C14H18Br2I2N2 (P-1): calculated and measured properties

### Volume
| source | value | notes |
|---|---|---|
| DFT (LDA) | 11.21 Å³/atom | calculated |
| DFT-r2SCAN | 12.97 Å³/atom | calculated |
| r2SCAN+rVV10 | 11.82 Å³/atom | calculated |
| r2SCAN+D4 | 12.19 Å³/atom | calculated |
| DFT-PBEsol | 13 Å³/atom | calculated |
| PET-MAD-S 1.6 (machine-learned potential) | 13.41 Å³/atom | calculated |
| expt. | 12.17 Å³/atom | 120 K, diffraction |